First-principles data

With r2SCAN, we obtain for tetragonal GdRuSiH (P4/nmm) an atomic volume of 15 Å³/atom.

With PBE force theorem, Monte Carlo, we obtain for cubic MnNi<sub>6</sub>CuH<sub>2</sub> (Fm-3m) (transition: Curie) a force-theorem Curie point of 259 K.

Calculations on rhombohedral MnPt<sub>3</sub>O<sub>7</sub> (R-3) with r2SCAN+U+rVV10 yield a density ρ of 9.18 g cm⁻³.

Calculations on tetragonal CsCaCuC<sub>4</sub> (I-4m2) with HSE06 yield a computed energy band gap of 3.8 eV.

Calculations on Tl2WCl6 (I4/mmm) with r2SCAN+rVV10 yield a largest local moment of 1.15 μB, a net magnetization of 0.00 T and an energetic preference for ferromagnetism over the lowest-lying alternative ordering of -14 meV per magnetic atom.

Calculations on tetragonal Co<sub>4</sub>S<sub>5</sub> (I-4) with PBE, unrelaxed yield a mean altermagnetic band splitting calculated with PBE of 0.083 eV, a max. AM spin splitting (DFT-PBE) of 0.34 eV, a PBE current spin polarization along the optimal direction of 42 % and a largest on-site moment m<sub>max</sub> in GGA-PBE of 1.15 μB.

Calculations on tetragonal La<sub>2</sub>MgSb<sub>4</sub> (P-4m2) with r2SCAN yield a ΔE<sub>f</sub> of -1.0 eV per atom.

Calculations on rhombohedral YAlF<sub>6</sub> (R-3) with r2SCAN0 yield an atomic volume of 14 Å³/atom.

Calculations on Cu2Mg2O5 (P-1) with r2SCAN+rVV10 yield a density ρ of 4.83 g cm⁻³, an energy above the lowest-energy combination of other phases of 66 meV/atom and a crystal binding energy relative to isolated atoms of 4.55 eV per atom.

With HSE06, we obtain for Cs2AuOF (Cmcm) a net magnetic moment μ of 0.0 μB per atom.

Calculations on orthorhombic SrCa<sub>2</sub>PN (Pnma) with r2SCANh yield an atomic volume of 22 Å³/atom.

With PBEsol, we obtain for cubic SrCrO<sub>3</sub> a computed energy band gap of 0.0 eV.

With r2SCAN, we obtain for C14 TiMn<sub>2</sub> a computed energy band gap of 0.0 eV.

Experimentally, ZrAl (Cmcm) has a formation enthalpy of -106 kJ/mol (Knudsen effusion). With PBEsol, we obtain for CrB-type ZrAl a ΔE<sub>f</sub> of -0.5 eV per atom.

With PBE, we obtain for tetragonal W<sub>3</sub>Ru<sub>4</sub>SnB<sub>2</sub> (P4/mbm) a ΔE<sub>f</sub> of -0.1 eV per atom.

Calculations on triclinic Ni<sub>7</sub>In<sub>2</sub>Si<sub>8</sub>O<sub>26</sub> (P1) (compare: mixture) with RPBE against the same mixture yield an E<sub>RPBE</sub>(compound) − E<sub>RPBE</sub>(competing-phase mixture) of 54 meV/atom.